DFT results

We ran TPSS on ordered In₀.₂Al₀.₈As₀.₈Sb₀.₂ (Imm2) (uniaxially strained by +1.2% along [100]) and found that its calculated band-gap energy is 1.03 eV.
We ran DFT-HSE06 on chalcopyrite AgGaS2 (I-42d) and found that its calculated band-gap energy is 2.18 eV. As measured, it has a band gap of 2.6 eV (chalcopyrite, direct, approximate).
We ran DFT-PBEsol on SnZr₂HfS₈ (C2/m) (cell parameters taken from HfTi₂SnS₈) and found that its calculated band-gap energy is 0.00 eV.
We ran DFT-PBE on In2Pb (Fm-3m) and found that its calculated band-gap energy is 0.00 eV.
When an isolated sheet of GeSSe is calculated with HSEsol, the calculated band-gap energy is 0.71 eV.
We ran PBE0 on ordered Hf₀.₂₅Zr₀.₅Ti₀.₂₅S₂ (P4̄m2) and found that its calculated band-gap energy is 1.88 eV.
When wurtzite gallium(III) arsenide is calculated with DFT-HSE06, the calculated band-gap energy is 1.38 eV. Measurements on GaAs (phase not stated) find a band gap of 1.42 eV (approximate, undoped).
We ran DFT-PBE on Y2ScGaN4 (P2/m) and found that its calculated band-gap energy is 0.52 eV.
We ran DFT (LDA) on pilsenite (Bi₄Te₃) (-3% (0001) biaxial strain) and found that its calculated band-gap energy is 0.00 eV.
When NiCoFe₄ (Amm2) is calculated with DFT-r2SCAN, the calculated band-gap energy is 0.00 eV.
When ordered Ge₀.₁₂₅Si₀.₈₇₅ (Pm) is calculated with revTPSS, the calculated band-gap energy is 0.28 eV.
When LiNaAsPN₄ (I4̄) (ε = +1.5% along [001], all other strain components zero) is calculated with LAK, the calculated band-gap energy is 4.77 eV.
We ran PBE0 on La₂Li₂Si₃O₁₀ (I4/mmm) and found that its calculated band-gap energy is 5.03 eV.
When Na₆CSe (P6̄m2) is calculated with DFT-PBE, the calculated band-gap energy is 0.00 eV.
We ran DFT-r2SCAN on In₃P₂As (P3m1) (-1.5% (0001) biaxial strain) and found that its calculated band-gap energy is 0.65 eV.
When Ru₃C (Cmcm) (pressurized to 6 GPa) is calculated with DFT-PBEsol, the calculated band-gap energy is 0.00 eV.
We ran DFT-r2SCAN on ordered Hf₀.₂₅Ti₀.₇₅N (Pm3̄m) and found that its calculated band-gap energy is 0.00 eV.
We ran DFT-PBE on an isolated sheet of molybdenum diselenide (MoSe₂) (cell parameters taken from MoS₂) and found that its calculated band-gap energy is 1.38 eV.
We ran HSE06@PBE on cubic potassium hexabromorhenate(IV) (remark: not the ground state) and found that its calculated band-gap energy is 2.55 eV.
We ran HSE06@PBE on Ruddlesden–Popper Nb₂SrLi₂O₇ (I4/mmm) (uniaxially strained by +0.5% along [001]) and found that its calculated band-gap energy is 3.49 eV.
We ran revPBE on InScYN₃ (P3m1) (-0.8% (112̄0) biaxial strain) and found that its calculated band-gap energy is 1.18 eV.
We ran DFT-r2SCAN on HfMo5CN5 (P3m1) (-1.5% biaxial strain in the (11-20) plane) and found that its calculated band-gap energy is 0.00 eV.
We ran DFT-PBE on ordered AlP₀.₅As₀.₅ (R3m) and found that its calculated band-gap energy is 1.35 eV.
We ran WC on rock-salt sodium bromide (Fm3̄m) (uniaxially strained by +3% along [001]) and found that its calculated band-gap energy is 3.89 eV. Measurements on unstrained NaBr (Fm-3m) find a band gap of 7.1 eV.